[rev-vdW-DF2] Cs2CrO4 (cesium chromium oxide) (Pnma): formation enthalpy = -2.19 eV atom⁻¹; vs measured: formation enthalpy -341.45 kcal/mol (298.15 K, solution calorimetry)
[PBEsol with its own U and V] FeOCl (Pmmn), on the r2SCAN+U+rVV10 structure: Fe spin magnetic moment m_s = 3.82 μB
[SCAN] ZrB12 (zirconium boride) (Fm-3m): formation enthalpy = -0.24 eV atom⁻¹
[r²SCAN+rVV10] BaLa2In2Se7 (barium lanthanum indium selenide) (Pbam): formation enthalpy = -1.72 eV atom⁻¹
[HSE06+D3] CeVO4 (cerium vanadium oxide) (I4_1/amd): V/N = 14.4 A^3/atom; vs measured: volume 14.73 Å³/atom (diffraction)
[PBE+D3] Ti5Si3 (titanium silicide) (P6_3/mcm): formation enthalpy = -0.84 eV atom⁻¹; vs measured: formation enthalpy -138 kcal/mol (298 K)
[r²SCAN+D4] fluorite-type In2Au: V/N = 23.3 A^3/atom; vs measured: volume 22.91 Å³/atom (diffraction)
[r²SCAN+rVV10] Mo2S3 (P21/m): atomization energy per atom = 5.09 eV atom⁻¹